Calculated properties

* Al3N2P in P3m1: r2SCAN cell volume per atom 13 A^3/atom
* Al6PAs5 in P-4m2: PET-OMat-S (machine-learned potential) B0 70 GPa
* ZnIn2SiN4 in I-42m, no. 121: HSE06 cell volume per atom 13 A^3/atom
* ZrNbAlC in P-3m1, no. 164: HSE06 electronic DOS in a window of about ±0.2 eV centered on the Fermi energy 0.253 states/eV per atom
* ZrGeO4 in Cmmm, no. 65, -2.25% biaxial strain in the (010) plane: r2SCAN cell length a 6.382 Å, b-axis length 6.714 Å, lattice parameter c 2.997 Å, mass density 5.892 g cm⁻³, nearest-neighbor distance averaged over all atoms 1.899 Å, smallest first-neighbour distance of oxygen 1.830 Å
* magnesite (MgCO3) in R-3c, no. 167, +0.75% biaxial strain in the (0001) plane: PET-OMat-S (machine-learned potential) cell volume per atom 10 A^3/atom; vs experiment: unstrained MgCO3 (R-3c): volume = 9.29 Å³/atom (diffraction)
* LiZrCu4 in F-43m, no. 216: BEEF-vdW enthalpy of formation -0.1 eV/atom
* PbCdSe2 in R-3m, no. 166, +2% uniaxial strain along [0001]: HSE06 calculated Eg 1.0 eV
* Na3Li2InO4 in C2, no. 5: GAM average high-frequency dielectric constant 3.337, static refractive index n(0) averaged over directions 1.827
* RbSnAlF6 in P1: DD-r2SCANH calculated Eg 8.1 eV
* Rb2AsOF5 in I4mm, +1% biaxial strain in the (110) plane: r2SCAN total energy per atom referenced to zero strain 0.311 meV per atom, average of the two in-plane principal stresses (tension taken as positive) 0.284 GPa
* BaMgTl2Cl6 in R-3: HSE06 calculated minimum vertical band gap 5.293 eV, hole conductivity effective mass (directional harmonic mean) 2.027 m₀, arithmetic mean of the Voigt and Reuss shear moduli 7.69 GPa, Hill-averaged Young's modulus 20.53 GPa, elastic stiffness constant C11 35.17 GPa, elastic stiffness constant C12 19.33 GPa
* CaLaNS in R3m, no. 160: PET-MAD-S 1.6 (machine-learned potential) softest optical mode frequency at q = 0 (negative if unstable) 119.7 cm⁻¹, direction-averaged lattice contribution to the thermal conductivity at room temperature 5.510 W/mK, κL perpendicular to c at room temperature 5.559 W/mK, c-axis lattice thermal conductivity at room temperature 5.411 W/mK, average lattice thermal conductivity of the isotopically pure crystal at room temperature 5.532 W/mK
* Sr2AuBi in Fm-3m: PBEsol cell volume per atom 30 A^3/atom
* Rh2CdZn3 in Cmmm: HSE06 cell volume per atom 15 A^3/atom
* AlAsO4 in F-43m: r2SCAN effective mass of electrons 0.52 m₀
* NaLiSe in R-3m, no. 166: MACE-MPA-0 (machine-learned potential) enthalpy of formation -1.0 eV/atom
* Mn3Co4Ge in I4/mmm, no. 139: PET-OMat-S (machine-learned potential) elastic stiffness constant C44 130.2 GPa, ν (Hill average) 0.304, speed of sound (longitudinal, polycrystalline) 6.371 km s⁻¹, speed of sound (shear waves, polycrystal) 3.383 km s⁻¹, Debye temperature derived from elastic moduli 497.2 K
* Sn3Si4C3 in R3m, no. 160, +3% biaxial strain in the (0001) plane, other dimensions held: PBEsol average of the two in-plane principal stresses (tension taken as positive) 4.705 GPa
* LaTi2Al4 in I4/mmm, no. 139: HSE06 elastic stiffness constant C33 154.9 GPa, elastic stiffness constant C44 38.39 GPa, ν (Hill average) 0.263, speed of sound (longitudinal, polycrystalline) 6.223 km s⁻¹, speed of sound (shear waves, polycrystal) 3.528 km s⁻¹, Debye temperature derived from elastic moduli 435.4 K
* chalcopyrite MgGeP2, +2.25% shear strain between [100] and [001]: MACE-MPA-0 (machine-learned potential) total energy per atom referenced to zero strain 1.317 meV per atom, shearing stress 0.842 GPa
* α-CdP2: r2SCAN enthalpy of formation -0.2 eV/atom
* MoCd4 in Im-3m, no. 229: WC (remark: without LO-TO splitting) maximum zone-center phonon frequency (no LO-TO splitting) 239 cm⁻¹
* NaAgCdSnO4 in I-4, no. 82: SevenNet-l3i5 (machine-learned potential) arithmetic mean of the Voigt and Reuss shear moduli 15.74 GPa, Hill-averaged Young's modulus 43.88 GPa, elastic stiffness constant C11 79.74 GPa, elastic stiffness constant C12 69.99 GPa, elastic stiffness constant C13 58.49 GPa, elastic stiffness constant C33 86.20 GPa
* CaMg2P2 in P-3m1, no. 164: WC effective mass of electrons 0.40 m₀
* InAuCu2Sn8 in I4/mmm: HSE06 electronic DOS in a window of about ±0.4 eV centered on the Fermi energy 0.380 states/eV per atom
* ordered Zr0.5Ti0.5S2 in P-1, no. 2: GFN1-xTB (tight binding) cell volume per atom 19 A^3/atom
* TiCuGa2 in P4/mmm, no. 123: PBEsol B0 132 GPa
* GaAsSSe3 in P1, no. 1, on the lattice of InAsSSe3: PET-MAD-S 1.6 (machine-learned potential) (remark: without LO-TO splitting) maximum zone-center phonon frequency (no LO-TO splitting) 363 cm⁻¹
* Nb2Ga in I4/mmm, no. 139: SevenNet-0 (machine-learned potential) (remark: without LO-TO splitting) maximum zone-center phonon frequency (no LO-TO splitting) 166 cm⁻¹
* CsLiCdS2 in I-4m2, no. 119: PBEsol+D3(BJ) hole conductivity effective mass (directional harmonic mean) 0.604 m₀
* TaAl3 in P4/mmm, no. 123: r2SCAN electronic DOS in a window of about ±0.2 eV centered on the Fermi energy 0.374 states/eV per atom, mean Fermi speed 6.514 10⁵ m/s, arithmetic mean of the Voigt and Reuss shear moduli 49.37 GPa, Hill-averaged Young's modulus 130.2 GPa, elastic stiffness constant C11 277.9 GPa, elastic stiffness constant C12 59.50 GPa